CoPtSi₂ (space group P2₁, monoclinic), +2.25% equibiaxial strain in (010) by GGA-PBEsol -> lattice constant a 4.661 Å, unit-cell parameter b 4.515 Å, cell length c 4.831 Å, D_calc 10.14 g/cm³, average nearest-neighbor distance 2.363 Å, shortest Si–neighbor distance in the first coordination shell 2.326 Å
CaPd₂As₂ (space group I4/mmm, tetragonal) by GGA-PBEsol -> lattice constant a 4.280 Å, cell length c 10.14 Å, D_calc 7.197 g/cm³, average nearest-neighbor distance 2.640 Å, shortest Ca–neighbor distance in the first coordination shell 3.267 Å, distance from calcium to the furthest atom in its first coordination sphere 3.318 Å [experiment: a = 4.299, c = 10.102 Å]
Ta₂W₂Mo (space group I4mm, tetragonal) by GGA-PBE -> lattice constant a 3.223 Å, cell length c 16.18 Å, D_calc 16.32 g/cm³, average nearest-neighbor distance 2.771 Å, shortest Ta–neighbor distance in the first coordination shell 2.791 Å, distance from tantalum to the furthest atom in its first coordination sphere 3.234 Å
Ni8GeSi7 (space group Cm), +0.8% biaxial strain in the (001) plane by r²SCAN -> lattice constant a 11.29 Å, unit-cell parameter b 6.718 Å, cell length c 5.134 Å, D_calc 6.299 g/cm³, average nearest-neighbor distance 2.275 Å, shortest Ge–neighbor distance in the first coordination shell 2.322 Å
Fe₂Co₂PtNi (space group Amm2, orthorhombic), +1% equibiaxial strain in (001) by GGA-PBE -> lattice constant a 2.916 Å, unit-cell parameter b 5.709 Å, cell length c 17.62 Å, D_calc 10.95 g/cm³, average nearest-neighbor distance 2.458 Å, shortest Pt–neighbor distance in the first coordination shell 2.650 Å
Y₃Sc₄N₇ (space group C2/m, monoclinic) by GGA-PBE -> lattice constant a 11.01 Å, unit-cell parameter b 3.314 Å, cell length c 9.965 Å, D_calc 5.000 g/cm³, average nearest-neighbor distance 2.298 Å, lattice parameter β (conventional cell) 95.88 deg
ordered MoS₀.₇₅SeTe₀.₂₅ (space group Pm, monoclinic) by rev-vdW-DF2 -> lattice constant a 5.669 Å, unit-cell parameter b 3.280 Å, cell length c 12.91 Å, D_calc 6.388 g/cm³, average nearest-neighbor distance 2.481 Å, lattice parameter β (conventional cell) 90.67 deg
Hf₃Zr₄C₂N₅ (space group I4mm, tetragonal) by GGA-PBEsol -> lattice constant a 3.223 Å, cell length c 31.99 Å, D_calc 9.937 g/cm³, average nearest-neighbor distance 2.259 Å, shortest C–neighbor distance in the first coordination shell 2.214 Å, distance from carbon to the furthest atom in its first coordination sphere 2.347 Å
CsCu2Br3 (space group Cmcm), at 2 GPa by GGA-PBEsol -> lattice constant a 9.382 Å, unit-cell parameter b 11.67 Å, cell length c 5.516 Å, D_calc 5.497 g/cm³, average nearest-neighbor distance 2.598 Å, shortest Cu–neighbor distance in the first coordination shell 2.413 Å [experiment: CsCu2Br3 (Cmcm): a = 9.871, b = 12.348, c = 5.813 Å (diffraction, on the paper's own axes)]
BaSrZr2O6 (space group Amm2), +1% biaxial strain in the (001) plane by GGA-PBEsol -> lattice constant a 8.401 Å, unit-cell parameter b 5.942 Å, cell length c 5.853 Å, D_calc 5.721 g/cm³, average nearest-neighbor distance 2.223 Å, shortest O–neighbor distance in the first coordination shell 2.068 Å
t-tellurium, +0.75% equibiaxial strain in (112̄0) by PBE+D3(BJ) -> lattice constant a 4.323 Å, cell length c 6.006 Å, D_calc 6.584 g/cm³, average nearest-neighbor distance 2.931 Å, shortest Te–neighbor distance in the first coordination shell 2.930 Å, distance from tellurium to the furthest atom in its first coordination sphere 2.933 Å [experiment: unstrained Te (A8 (Se type), hexagonal, P3121): a = 4.457, c = 5.927 Å (298 K); unstrained Te (hexagonal-rhombohedral, P3121): density 6.24 g/cm³ (293 K)]
Ag₂LiScCl₆ (space group Fm3̄m, cubic), at 3 GPa by r²SCAN -> lattice constant a 9.493 Å, D_calc 3.730 g/cm³, average nearest-neighbor distance 2.547 Å, shortest Sc–neighbor distance in the first coordination shell 2.411 Å, distance from scandium to the furthest atom in its first coordination sphere 2.411 Å, volume strain εV -6.836 %
ordered Bi₂S₁.₅Te₁.₅ (space group Cm, monoclinic), +2.4% equibiaxial strain in (100) by PBE+D3(BJ) -> lattice constant a 18.88 Å, unit-cell parameter b 4.295 Å, cell length c 7.422 Å, D_calc 7.322 g/cm³, average nearest-neighbor distance 2.938 Å, shortest Bi–neighbor distance in the first coordination shell 2.769 Å
Ti2VCo3 (space group P3m1), at 6 GPa by DFT-LDA -> lattice constant a 2.556 Å, cell length c 12.23 Å, D_calc 7.767 g/cm³, average nearest-neighbor distance 2.448 Å, avg. NN distance at the Co site (12 neighbors) 2.505 Å
CsCl-type MgAg by GGA-PBE -> lattice constant a 3.333 Å, D_calc 5.929 g/cm³, average nearest-neighbor distance 2.886 Å [experiment: a = 3.311 Å (B2), density 6.042 g/cm³ (single crystal, 298 K)]
Y-123 (YBa₂Cu₃O₇) by GGA-PBEsol -> lattice constant a 3.802 Å, unit-cell parameter b 3.879 Å, cell length c 11.52 Å, D_calc 6.510 g/cm³, average nearest-neighbor distance 2.077 Å [experiment: a = 3.814, b = 3.881, c = 11.639 Å (diffraction, on the paper's own axes), density 6.383 g/cm³ (X-ray density from unit cell dimensions)]
ordered In₀.₅Al₀.₅N (space group P3m1, trigonal), +3% uniaxial deformation along [0001] by GGA-PBEsol -> lattice constant a 3.293 Å, cell length c 16.74 Å, D_calc 5.381 g/cm³, average nearest-neighbor distance 1.995 Å, shortest Al–neighbor distance in the first coordination shell 1.893 Å, distance from aluminum to the furthest atom in its first coordination sphere 1.991 Å
ScGaAlInO₆ (space group R3, rhombohedral), -0.75% uniaxial deformation along [0001] by DFT-LDA -> lattice constant a 5.124 Å, cell length c 13.49 Å, D_calc 5.722 g/cm³, average nearest-neighbor distance 1.943 Å, shortest O–neighbor distance in the first coordination shell 1.898 Å, distance from oxygen to the furthest atom in its first coordination sphere 2.269 Å
Sr3ZnV2O9 (space group P-3m1) by PBE+U -> lattice constant a 5.550 Å, cell length c 6.835 Å
Au6GaAlF12 (space group R-3m), at 10 GPa by GGA-PBEsol -> lattice constant a 6.204 Å, cell length c 22.85 Å, D_calc 9.855 g/cm³, average nearest-neighbor distance 1.991 Å, shortest Ga–neighbor distance in the first coordination shell 1.869 Å, distance from gallium to the furthest atom in its first coordination sphere 1.869 Å
Pb₆C₅Ge (space group P3m1, trigonal), at 4.5 GPa by GGA-PBEsol -> lattice constant a 3.724 Å, cell length c 19.11 Å, D_calc 9.952 g/cm³, average nearest-neighbor distance 2.285 Å, d_avg (Pb site to first-shell neighbours) 2.266 Å
TiAlAs (space group Fdd2, orthorhombic), +1.2% equibiaxial strain in (001) by r²SCAN -> lattice constant a 5.083 Å, unit-cell parameter b 8.935 Å, cell length c 8.470 Å, D_calc 5.172 g/cm³, average nearest-neighbor distance 2.659 Å, shortest Ti–neighbor distance in the first coordination shell 2.656 Å
Hf3SiO8 (space group Immm), Imm2 order by r²SCAN -> lattice constant a 6.175 Å, unit-cell parameter b 6.627 Å, cell length c 6.563 Å, D_calc 8.552 g/cm³, average nearest-neighbor distance 1.908 Å
Fe2Co (space group Fmmm), -1.5% biaxial strain in the (010) plane by GGA-PBEsol -> lattice constant a 2.748 Å, unit-cell parameter b 4.010 Å, cell length c 11.69 Å, D_calc 8.797 g/cm³, average nearest-neighbor distance 2.378 Å, shortest Co–neighbor distance in the first coordination shell 2.378 Å
ordered Na₀.₅Li₂.₅P (space group P3m1, trigonal), -2% equibiaxial strain in (0001) by GGA-PBEsol -> lattice constant a 4.189 Å, cell length c 8.108 Å, D_calc 1.613 g/cm³, average nearest-neighbor distance 2.490 Å, shortest Na–neighbor distance in the first coordination shell 2.713 Å, distance from sodium to the furthest atom in its first coordination sphere 2.929 Å
NbPtTe₄ (space group P2/m, monoclinic), at 3 GPa by r2SCAN+D3(BJ) -> lattice constant a 5.742 Å, unit-cell parameter b 3.821 Å, cell length c 6.929 Å, D_calc 8.721 g/cm³, average nearest-neighbor distance 2.712 Å, shortest Te–neighbor distance in the first coordination shell 2.668 Å
delta-AuSn by GGA-PBEsol -> lattice constant a 4.336 Å, cell length c 5.539 Å, D_calc 11.63 g/cm³, average nearest-neighbor distance 2.815 Å [experiment: a = 4.328, c = 5.523 Å (hexagonal), density 11.6 g/cm³ (NiAs type)]
ErCo₆Si₆ (space group P6/mmm, hexagonal) by GGA-PBE -> lattice constant a 4.931 Å, cell length c 7.600 Å
BC8 silicon by GGA-PBE -> lattice constant a 6.662 Å, D_calc 2.523 g/cm³, average nearest-neighbor distance 2.335 Å, shortest Si–neighbor distance in the first coordination shell 2.335 Å, distance from silicon to the furthest atom in its first coordination sphere 2.398 Å [experiment: a = 6.628 Å (polycrystal, X-ray diffraction), density 2.559 g/cm³ (Si-III (gamma), cubic, metastable, after pressure release)]
B₆P₅N (space group P31m, trigonal) by GGA-PBE -> lattice constant a 5.365 Å, cell length c 5.134 Å, D_calc 3.033 g/cm³, average nearest-neighbor distance 1.804 Å
ordered MoSSe₀.₅Te₀.₅ (space group P3m1, trigonal), +1.5% equibiaxial strain in (0001) by PBE+D3(BJ) -> lattice constant a 3.313 Å, cell length c 12.50 Å, D_calc 6.463 g/cm³, average nearest-neighbor distance 2.491 Å, shortest Mo–neighbor distance in the first coordination shell 2.416 Å, distance from molybdenum to the furthest atom in its first coordination sphere 2.711 Å
Ag₃CuCl₂Br₂ (space group R3̄m, rhombohedral), at 2 GPa by GGA-PBE -> lattice constant a 3.872 Å, cell length c 39.02 Å, D_calc 6.074 g/cm³, average nearest-neighbor distance 2.735 Å, shortest Ag–neighbor distance in the first coordination shell 2.787 Å, distance from silver to the furthest atom in its first coordination sphere 2.858 Å